Simulation summary

HSE06+BSE gives monoclinic Ca1 Ge1 O5 Zr1 in C2/c (+1.6% biaxial strain in the (001) plane) a refractive index at λ = 589 nm from the Bethe–Salpeter equation of 2.007.
HSE06+BSE gives Ni2In-type strontium difluoride in P63/mmc a refractive index at λ = 589 nm from the Bethe–Salpeter equation of 1.648. As measured, SrF2 (Fm-3m) has a refractive index of 1.44 (nominal over transparency range).
HSE06+BSE gives monoclinic Mg1 O3 Zn2 in Cc a refractive index at λ = 589 nm from the Bethe–Salpeter equation of 2.048.
HSE06+BSE gives hexagonal C1 Cs1 F1 O3 Sn1 in P-6m2 a refractive index at λ = 589 nm from the Bethe–Salpeter equation of 2.212.
HSE06+BSE predicts that AlGaN2 in P4/nmm (2 + 2 superlattice) has a refractive index at λ = 589 nm from the Bethe–Salpeter equation of 2.478.
HSE06+BSE gives cubic Ba2BiTaO6 in Fm-3m a refractive index at λ = 589 nm from the Bethe–Salpeter equation of 2.387.
G0W0+BSE predicts that GeSi5N8 in F-43m (at 2 GPa) has a refractive index at λ = 589 nm from the Bethe–Salpeter equation of 2.273.
HSE06+BSE gives BaCdCO3F2 in P63/m a refractive index at λ = 589 nm from the Bethe–Salpeter equation of 1.782.
HSE06+BSE gives tetragonal Al1 Li1 Mg2 Te4 in I-42m (at 1.5 GPa) a refractive index at λ = 589 nm from the Bethe–Salpeter equation of 2.683.
HSE06+BSE gives chalcopyrite zinc silicon nitride (-0.5% biaxial strain in the (001) plane) a refractive index at λ = 589 nm from the Bethe–Salpeter equation of 2.332. Experimentally, ZnSiN2 (Pna21) has a refractive index of 2.179 (film, at 676.4 nm, in the basal plane, TE min guided mode, assumed to be n_x).
HSE06+BSE gives orthorhombic ordered Ba0.25Ca0.75O in Cmmm a refractive index at λ = 589 nm from the Bethe–Salpeter equation of 2.018.
HSE06+BSE predicts that monoclinic ordered Ga0.25Al0.75N in C2/m has a refractive index at λ = 589 nm from the Bethe–Salpeter equation of 2.424.
G0W0+BSE gives tetragonal ordered Mg0.25Zn0.75Se in P-4m2 a refractive index at λ = 589 nm from the Bethe–Salpeter equation of 2.590.
HSE06+BSE gives Li2CdI4 in Cmmm a refractive index at λ = 589 nm from the Bethe–Salpeter equation of 2.302.
HSE06+BSE gives tetragonal Al1 Ga2 N3 in I-4m2 (+0.8% uniaxial strain along [110]) a refractive index at λ = 589 nm from the Bethe–Salpeter equation of 2.342.
HSE06+BSE predicts that orthorhombic Br5 Cs1 Mg1 Rb2 in Immm has a refractive index at λ = 589 nm from the Bethe–Salpeter equation of 1.852.
HSE06+BSE gives rhombohedral aluminium oxide in R3m (-1.2% biaxial strain in the (10-10) plane) a refractive index at λ = 589 nm from the Bethe–Salpeter equation of 1.830. In the lab, unstrained Al2O3 (phase not stated) shows a refractive index of 1.75 (visible).
HSE06+BSE gives orthorhombic Br2 O1 Sr2 in Ibam a refractive index at λ = 589 nm from the Bethe–Salpeter equation of 1.946.
HSE06+BSE predicts that LaBiAl2O6 in Imm2 (+3% uniaxial strain along [100], other dimensions held) has a refractive index at λ = 589 nm from the Bethe–Salpeter equation of 2.327.
HSE06+BSE predicts that orthorhombic C1 N1 in Pnnm (+2.4% biaxial strain in the (010) plane) has a refractive index at λ = 589 nm from the Bethe–Salpeter equation of 2.287. In experiments on C1 N1 (Pbca), the refractive index is 1.462 (film, at 670 nm, 100 K, two-laser interferometry).
HSE06+BSE gives hexagonal Ag2 Al1 Ga1 O4 in P-6m2 (2 + 2 superlattice) a refractive index at λ = 589 nm from the Bethe–Salpeter equation of 2.489.
HSE06+BSE predicts that B8 beryllium selenide has a refractive index at λ = 589 nm from the Bethe–Salpeter equation of 3.605.
HSE06+BSE predicts that monoclinic Ga4 Mg1 O7 in C2/c (at 6 GPa) has a refractive index at λ = 589 nm from the Bethe–Salpeter equation of 1.887.
HSE06+BSE predicts that trigonal Ba2 Mg1 S3 in P-3m1 (on the lattice of Sr2MgS3) has a refractive index at λ = 589 nm from the Bethe–Salpeter equation of 2.640.